rhombohedral CoPt₃ [R3̄m] | SOGGA | total magnetic moment per atom: 0.72 μB/atom [observed: Co0.25Pt0.75 (Pm-3m): saturation moment per atom 0.61 μB]
half-Heusler ZrRhSb, Hf on the Zr site, site fraction 1/8 | r2SCAN+rVV10 | calculated largest eigenvalue gap in the neighborhood of the Fermi level: 1.304 eV | calculated HOMO-LUMO gap: 1.304 eV